First-principles data

In experiments on BP (F-43m), the band gap is 2.0 eV (adamantine, 300 K). With DSH, we obtain for zinc-blende BP (F-43m) a calculated widest gap near the Fermi level of 1.970 eV and a calculated gap between filled and empty levels of 1.970 eV.
With r2SCANh, we obtain for the point defect Sb_S (site 1 of 3) in enargite-type copper thiophosphate (1 in 16) (remark: doubtful) a calculated widest gap near the Fermi level of 0.613 eV.
Calculations on Te substituting for Se (site 2 of 5) in Hg2Zn3Se5 (Cm) (1 in 15) with HSE06 yield a calculated widest gap near the Fermi level of 1.113 eV and a calculated gap between filled and empty levels of 1.113 eV.
Experiment gives undoped Li2O (Fm-3m) an optical gap of 6.6 eV (optical absorption). Calculations on the point defect Al_Li in antifluorite lithium oxide (1 in 32) with MS1 yield a calculated widest gap near the Fermi level of 5.288 eV and a calculated gap between filled and empty levels of 0.000 eV.
With HSE06, we obtain for the point defect V_As× (site 1 of 3) in AsIn₂N (P1, No. 1) (24-atom cell) (remark: doubtful) a calculated widest gap near the Fermi level of 0.302 eV and a calculated gap between filled and empty levels of 0.000 eV.
With DSH, we obtain for Ti5Pt5Ge3Si2 (Imm2) a calculated widest gap near the Fermi level of 1.436 eV and a calculated gap between filled and empty levels of 1.436 eV.
With HSE06, we obtain for MgSiSr (Pnma, No. 62) a calculated widest gap near the Fermi level of 0.449 eV and a calculated gap between filled and empty levels of 0.449 eV.
Calculations on a neutral O interstitial in CsAu3S2 (P-3m1) (36-atom cell) with PBEsol yield a calculated widest gap near the Fermi level of 1.356 eV and a calculated gap between filled and empty levels of 1.356 eV.
With HSE06, we obtain for the point defect Te_S (site 1 of 2) in Ag₂In₂S₃Se (C2, No. 5) (1 in 12) a calculated widest gap near the Fermi level of 1.293 eV and a calculated gap between filled and empty levels of 1.293 eV.
With DD-RSH-CAM, we obtain for the point defect N_O (site 7 of 8) in CuLaO₈W₂ (P-1, No. 2) (1 in 16) (remark: doubtful) a calculated widest gap near the Fermi level of 3.819 eV.
With HSE06, we obtain for the point defect Se_Cl (site 5 of 6) in AgCl₆Li₂Mn (P1, No. 1) (5.56% Se) (remark: doubtful) a calculated widest gap near the Fermi level of 1.697 eV, a calculated gap between filled and empty levels of 0.700 eV, a net spin moment of the cell of 11 μB and a largest spin moment on one atom of 4.140 μB.
With HSE06, we obtain for Po₃Rb₂ (Cc, No. 9) (remark: doubtful) a calculated widest gap near the Fermi level of 0.627 eV and a calculated gap between filled and empty levels of 0.627 eV.
Experimentally, Cu2GeS2Se2Zn (alloy, I-4) has a band gap of 1.69 eV (film, external quantum efficiency edge). Calculations on the point defect Ga_Ge in Cu₂GeS₂Se₂Zn (Fmm2, No. 42) (12.5% Ga) with r2SCAN+D3(BJ) yield a calculated widest gap near the Fermi level of 0.459 eV and a calculated gap between filled and empty levels of 0.000 eV.
With LAK, we obtain for the point defect Na_Li× in Ba₂H₆LiNa (P4/mmm, No. 123) (40-atom cell) a calculated widest gap near the Fermi level of 2.931 eV and a calculated gap between filled and empty levels of 2.931 eV.
With HSE06, we obtain for AlAs₆Ga₃In₂ (Pmm2, No. 25) a calculated widest gap near the Fermi level of 0.967 eV and a calculated gap between filled and empty levels of 0.967 eV.
With PBEsol, we obtain for the point defect Si_Ga (site 1 of 2) in GaIn₃O₆ (R-3, No. 148) (1 in 4) a calculated widest gap near the Fermi level of 1.290 eV and a calculated gap between filled and empty levels of 0.000 eV.
With HSE06, we obtain for the point defect Rb_Cs in CaCsF₂H (P4/mmm, No. 123) (1 in 8) a calculated widest gap near the Fermi level of 5.497 eV and a calculated gap between filled and empty levels of 5.497 eV.
In the lab, AlCuSe4Sn (tetragonal) shows a band gap of 1.9 eV. With DD-RSH-CAM, we obtain for AlCuSe₄Sn (I-4, No. 82) a calculated widest gap near the Fermi level of 1.964 eV and a calculated gap between filled and empty levels of 1.964 eV.
Calculations on the point defect La_Ba (site 2 of 2) in Ba₂SiTe₄ (P2₁/m, No. 11) (1 in 8) with HSE06 (remark: doubtful: this method may have relaxed the cell to another structure than the given one) yield a calculated widest gap near the Fermi level of 1.185 eV.
When undoped Ga2Se3 (β, Cc) is measured, the band gap is 1.96 eV (300 K, indirect, electroabsorption). Calculations on P substituting for Ga (site 2 of 2) in β-Ga2Se3 (Cc) (1 in 12) with PBEsol yield a calculated widest gap near the Fermi level of 0.996 eV and a calculated gap between filled and empty levels of 0.996 eV.
Calculations on CsKSnZn (Amm2, No. 38) with vdW-DF3-opt2 yield a calculated widest gap near the Fermi level of 0.290 eV and a calculated gap between filled and empty levels of 0.290 eV.
With ωB97X, we obtain for Pb substituting for Bi in BiTeO3I (P21/c) (1 in 4) (remark: doubtful: the moment doesn't fit the electron count, so bands are partly filled on this k-mesh) a calculated widest gap near the Fermi level of 2.849 eV, a calculated gap between filled and empty levels of 0.000 eV, a net spin moment of the cell of 0.500 μB and a largest spin moment on one atom of 0.277 μB.
Calculations on a neutral Ga-on-In antisite in InGaPSb (I212121) (32-atom cell) with r2SCAN yield a calculated widest gap near the Fermi level of 0.609 eV and a calculated gap between filled and empty levels of 0.609 eV.
Calculations on the point defect Pb_Cd (site 1 of 3) in Cd₄S₃Se (Pmn2₁, No. 31) (1 in 16) with N12 yield a calculated widest gap near the Fermi level of 1.042 eV and a calculated gap between filled and empty levels of 1.042 eV.